DFT results

Formula & Symmetry & System & Functional & Remark & Highest-frequency Γ mode without LO–TO splitting [cm-1] & experiment \\
\hline
beryllium telluride & R-3m, #166 & - & r2SCAN+D3(BJ) & without LO-TO splitting & 476 & BeTe (F-43m): highest zone-centre phonon = 461 cm⁻¹ (film, Raman scattering) \\
Cs2GeP2 & Ibam, #72 & ε_biax = -2.4% in the (100) plane & PET-MAD-S 1.6 (machine-learned potential) & without LO-TO splitting & 367 & - \\
cubic inverse perovskite Ca3GeO & - & at 2 GPa & PBEsol & without LO-TO splitting & 368 & - \\
B2Cl3I3 & Pm, #6 & - & LDA & without LO-TO splitting & 935 & - \\
MgZnGeS4 & I-4, #82 & +2.4% strain applied along the [110] axis & PBEsol & without LO-TO splitting & 379 & - \\
CdInPTe & R3m & - & LDA & without LO-TO splitting & 298 & - \\
WC-type molybdenum monocarbide & - & ε_biax = +1% in the (10-10) plane & HSE06 & without LO-TO splitting & 613 & - \\
HfTa2WO10 & P4mm & +5.4% shear strain between [110] and [001] & r2SCAN & without LO-TO splitting & 1035 & - \\